First-principles data

compound & space group & case & method & remark & result & experiment \\
\hline
SnTe & - & sheet & GGA-PBE & - & E_vac − E_CBM 3.4 eV & - \\
Si2GeO6 & No. 21 & biaxial ε_∥ = -1%, (100) plane & HSE06@PBE & - & theoretical minimum vertical band gap 6.688 eV & - \\
MoTiN2 & No. 156 & - & PET-MAD-S 1.6 (machine-learned potential) & - & shear modulus (VRH average) 174.4 GPa; VRH Young's modulus 435.0 GPa; maximum zone-centre vibrational frequency of the computational cell 567.0 cm-1; configurational energy relative to the ordered P-6m2 structure containing 12% unlike pairs 1.265 meV per atom & - \\
HfZrTi2O8 & C222 & +1.5% uniaxial strain along [010] & r²SCAN & - & lattice parameter along the a axis 5.481 Å; unit-cell edge length b 10.27 Å; lattice parameter c 5.481 Å; density ρ 5.314 g/cc; mean nearest-neighbour (NN) spacing 1.988 Å; shortest Hf–X distance (X in the first shell) 2.013 Å & - \\
ordered Cd2Bi3I0.5Cl0.5 & No. 5 & - & GLLB-SC & - & hole effective mass m_h* harmonically averaged over directions 0.262 mₑ & - \\
cubic strontium hafnium oxide & No. 221 & - & GGA-PBE & - & energy relative to the I4/mcm phase 26.36 meV per atom & - \\
Ni3Fe & R-3m & -0.5% biaxial strain in the (11-20) plane & GGA-PBEsol & - & theoretical bandgap energy 0.0 eV & - \\
Mg2CuV2O8 & P21/c & - & PBE+U & - & maximum spin magnetic moment on a single atom 0.570 Bohr magnetons & - \\
SiNbCN & No. 160 & - & PET-OMat-S (machine-learned potential) & without LO-TO splitting & highest-frequency Γ mode without LO–TO splitting 714 cm-1 & - \\
NiAs-type nickel bismuthide & - & under uniaxial strain of +2% in the [0001] direction & DFT-LDA & - & volume 19 Å³ per atom & - \\
TaMoS2Te2 & P-6m2 & - & SCAN & doubtful: it includes the strain energy of another functional's geometry & ΔE_f -0.5 eV per atom & - \\
Bi2MnCa & No. 129 & biaxial ε_∥ = +2.4%, (100) plane & MACE-MPA-0 (machine-learned potential) & - & volume 29 Å³ per atom & unstrained Bi2MnCa (P4/nmm): volume = 28.05 Å³/atom (diffraction) \\
TaWTiC3 & No. 15 & - & GGA-PBEsol & - & density ρ 12.00 g/cc; mean nearest-neighbour (NN) spacing 2.162 Å; lattice parameter along the a axis 5.330 Å; unit-cell edge length b 9.258 Å; lattice parameter c 5.339 Å; conventional unit-cell parameter β 109.5 ° & - \\
Co4NiSi10 & R-3m & +0.8% biaxial strain in the (10-10) plane & DFT-LDA & - & DOS within ~0.4 eV of E_F 0.276 states/eV per atom; total energy per atom referenced to zero strain 1.569 meV per atom; average in-plane normal stress (+ tensile, − compressive) 2.522 GPa & - \\
ordered Ta0.5Nb0.5N & No. 40 & - & GGA-PBE & - & theoretical bandgap energy 0.0 eV & - \\
ordered Ge1.5Si1.5N4 & No. 174 & biaxial ε_∥ = -2%, (0001) plane & GGA-PBEsol & - & out-of-plane strain normal to (0001) 0.936 % & - \\
NbIr2TiO8 & No. 65 & 4 GPa & PET-OMAD-S (machine-learned potential) & - & volume 11 Å³ per atom & - \\
ordered W0.5Mo0.5Se0.25Te1.75 & No. 156 & - & PET-OMat-S (machine-learned potential) & doubtful: it includes the strain energy of another functional's geometry & ΔE_f -0.2 eV per atom & - \\
Ni3PdSi4 & No. 38 & - & MACE-MPA-0 (machine-learned potential) & - & bulk modulus 166 GPa & - \\
ordered Hf0.5Zr0.5O2 & No. 119 & - & SevenNet-l3i5 (machine-learned potential) & - & ΔE_f -3.4 eV per atom & - \\
α-anhydrous zinc sulfate & - & - & GGA-PBEsol & - & theoretical minimum vertical band gap 4.023 eV & - \\
titanium disulphide & No. 137 & 4 GPa & GGA-PBEsol & - & lattice parameter along the a axis 4.132 Å; lattice parameter c 5.943 Å; density ρ 3.666 g/cc; mean nearest-neighbour (NN) spacing 2.382 Å; average nearest-neighbor distance at the 2-coordinate S site 2.382 Å & TiS2 (hexagonal, P-3m1) at ambient pressure: density = 3.22 g/cm³ \\
InAl2Sb3 & P3m1 & +1.5% uniaxial strain along [1-100] & GGA-PBEsol & without LO-TO splitting & highest-frequency Γ mode without LO–TO splitting 312 cm-1 & - \\
Ge15Si & P3m1 & -2.4% biaxial strain in the (0001) plane & Tersoff (force field) & - & volume 22 Å³ per atom & - \\